Simulation summary

Task: estimate the r²SCAN result for MgPd<sub>2</sub>As (Cmcm).
Answer: unit-cell edge length a 3.399 Å, b-axis length 10.69 Å, cell parameter along the c axis 7.210 Å, density ρ 7.911 g/cm³, mean distance to the closest neighbouring atom 2.591 Å and closest atom–atom distance 2.520 Å

Measurements on NbS2 (P-3m1) find a = 3.42, c = 5.938 Å (film, 293 K, synchrotron powder XRD).
Q: What does r2SCAN+D3(BJ) give for 1T-niobium(IV) sulfide (P-3m1)?
A: The unit-cell edge length a is 3.369 Å and the cell parameter along the c axis is 5.878 Å.

Q: What does r²SCAN give for Pt substituting for Ag in Au5Ag (P-6m2) (1 in 4)?
A: The unit-cell edge length a is 2.866 Å, the cell parameter along the c axis is 14.74 Å, the mean dopant-site bond length (CN = 12) is 2.882 Å and the ΔV<sub>atom</sub>/V<sub>atom</sub> is -0.485 %.

In the lab, MoO3 (molybdite, orthorhombic, Pnma) shows a density of 4.692 g/cm³ (294 K).
Q: What does GGA-PBEsol give for MoO<sub>3</sub> (molybdic anhydride) (Cc)?
A: The unit-cell edge length a is 9.312 Å, the b-axis length is 5.371 Å, the cell parameter along the c axis is 5.438 Å, the density ρ is 4.302 g/cm³, the mean distance to the closest neighbouring atom is 1.764 Å and the lattice angle β of the conventional cell is 125.2 °.

Q: What does r²SCAN give for V4CrRh (P2/m)?
A: The unit-cell edge length a is 4.153 Å, the b-axis length is 4.168 Å, the cell parameter along the c axis is 4.931 Å, the density ρ is 7.692 g/cm³, the mean distance to the closest neighbouring atom is 2.551 Å and the mean V–neighbor distance (8 nearest neighbors) is 2.558 Å.

Q: What does GGA-PBEsol give for a (110)-cut slab of In<sub>2</sub>Te (film thickness ~12 Å)?
A: The unit-cell edge length a is 6.283 Å, the b-axis length is 6.827 Å, the mean distance to the closest neighbouring atom is 2.960 Å and the distance between the outermost atomic planes is 11.25 Å.

Experimentally, CoPt (P4/mmm) has a = 2.691, c = 3.684 Å (diffraction).
Q: What does r²SCAN give for L10 CoPt (P4/mmm)?
A: The unit-cell edge length a is 2.674 Å and the cell parameter along the c axis is 3.730 Å.

Task: estimate the GGA-PBEsol result for IrCo<sub>7</sub>Ni<sub>2</sub> (C2/m).
Answer: unit-cell edge length a 12.94 Å, b-axis length 2.509 Å, cell parameter along the c axis 6.947 Å, density ρ 11.04 g/cm³, mean distance to the closest neighbouring atom 2.439 Å and lattice angle β of the conventional cell 105.5 °